Computed values

B2 ruthenium aluminide (Pm-3m) (biaxially strained by -1% in the (001) plane) was studied in GGA-PBEsol, where its volume equals 13.0 Å³/atom. In experiments on unstrained RuAl (Pm-3m), the volume is 13.39 Å³/atom (diffraction).
Within GGA-PBE, zinc-blende ZnS (F-43m) is found to have a volume of 20.2 Å³/atom. Experimentally, ZnS (F-43m) has a volume of 20.51 Å³/atom (diffraction).